Crystal	Space group	Case	Functional	Remark	Result	experimental value
GeTeS	P21/c	-	r2SCAN+rVV10	-	average volume per atom 31.8 Å3/atom	-
Ti6GaAl	Fm-3m, no. 225	-	r²SCAN	-	average volume per atom 16.4 Å3/atom	-
AlWO4	C2/m, no. 12	-	r2SCAN+U	-	computed bandgap 2.08 eV	-
Li8GeO3N2	I-4m2, no. 119	-	HSE06	-	computed lowest direct bandgap 4.06 eV	-
IrWSe5	P21, no. 4	-	r2SCAN+rVV10	-	enthalpy of formation -0.33 eV/atom	-
K3AlF6	Fm-3m	-	r²SCAN	-	modulus of rigidity (G) 14 GPa; Young's modulus (Y) 38 GPa	-
BiScIrO6	P321, no. 150	-	r2SCAN+rVV10	-	computed lowest direct bandgap 0.24 eV	-
Ta3N	P6322, no. 182	-	r²SCAN	-	total magnetic moment per atom 0.00 μ_B/atom	-
Li2Ti3Sb2Te2	P-3m1, no. 164	double counting: fixed, bands: r2scan, kelvin: 600	r2SCAN+DMFT at 600 K with a fixed double counting	-	share of the density of states projected onto magnetic ions at the poorer gap edge in dynamical mean-field theory (0 if there is no gap or a wide band sets it) 0.00 %	-
SrFe4O7	P-31c	-	the RPA on the spins' coupling (on r2SCAN+U's orbitals)	-	RPA energy gain of ferromagnetic over antiparallel alignment -282 meV per magnetic atom	-
hexagonal NbB2	-	spin-restricted	r²SCAN	-	computed bandgap 0.00 eV	NbB2 (P6/mmm): band gap 0 eV (a metal, no gap)
Zr5GaBi	P-6, no. 174	-	r²SCAN	-	enthalpy of formation -0.41 eV/atom	-
MgBe8C3N2	P-3m1	-	r²SCAN	-	enthalpy of formation -0.61 eV/atom	-
K2Na3B3	P4mm, no. 99	-	r²SCAN	the magnetic order is undecided	total magnetic moment per atom 0.01 μ_B/atom	-
YBiCoS5	Pmc21, no. 26	-	r2SCAN+rVV10	-	computed bandgap 0.00 eV	-
Fr3KPt2BiSb3	Pmn21, no. 31	-	r2SCAN+rVV10	-	average volume per atom 38.2 Å3/atom	-
TiMn2GaC2	P63/mmc, no. 194	j: 0.5, double counting: fixed, bands: r2scan, kelvin: 600	r2SCAN+DMFT at 600 K with J = 0.5 eV and a fixed double counting, paramagnetic	-	E_g (DMFT, paramagnetic) 0.0 eV; maximum persistent local magnetic moment along one axis in the paramagnetic state (DMFT) 0.70 μ_B; largest equal-time local moment ⟨m_z²⟩^(1/2) from dynamical mean-field theory (DMFT) 1.93 μ_B	-
chalcopyrite LiInSe2	-	-	r2SCAN+rVV10	-	modulus of rigidity (G) 15 GPa; Young's modulus (Y) 39 GPa	-
Th3Se2S	Immm, no. 71	-	r²SCAN	-	modulus of rigidity (G) 33 GPa; Young's modulus (Y) 91 GPa	-
ZnMo2O7	C2/c, no. 15	-	r²SCAN	-	enthalpy of formation -2.00 eV/atom	-
Ga2Si	P-1	-	r²SCAN	-	enthalpy of formation 0.12 eV/atom	-
Ca3MnN3	Cmcm	-	r²SCAN	-	modulus of rigidity (G) 56 GPa; Young's modulus (Y) 141 GPa	-
CaAlSn5	C2/m, no. 12	-	r²SCAN	-	enthalpy of formation -0.19 eV/atom	-
Nb2S3	Pnnm, no. 58	-	r2SCAN+rVV10	the magnetic order is undecided	largest local moment 0.40 μ_B; μ_0M 0.00 T; magnitude of the spin polarization at the Fermi level 0.00 %; energy by which FM order is favored over the best competing order -3.2 meV per magnetic atom	-
Cs2RbK6P3	P-3m1, no. 164	-	LAK	-	total magnetic moment per atom 0.00 μ_B/atom	-
RbInGeCl6	P-1, no. 2	-	r²SCAN	-	enthalpy of formation -1.45 eV/atom	-
KNiO2	C2/m, no. 12	-	r2SCANh	-	enthalpy of formation -1.38 eV/atom	-
CrFe3As3	Cmcm, no. 63	-	r2SCAN+rVV10	-	average volume per atom 15.0 Å3/atom	-
Mn3InF9	Cm, no. 8	-	r2SCAN+U	-	computed lowest direct bandgap 2.88 eV	-
Nb2SiO5	P63/mmc, no. 194	-	r²SCAN	-	average volume per atom 10.9 Å3/atom	-
TaGa2Ge2	Cmcm, no. 63	-	the learned potential PET-MAD, at its own relaxed structure and not DFT's	-	volume V after geometry optimisation with a machine-learned force field 17.90 Å3/atom; ML-potential energy of formation for structures optimised with the same potential -0.026 eV/atom; formation energy with respect to competing phases, with relaxations and energies from the same ML interatomic potential 154 meV per atom	-
CuSiO	P1, no. 1	-	r²SCAN	-	average volume per atom 13.8 Å3/atom	-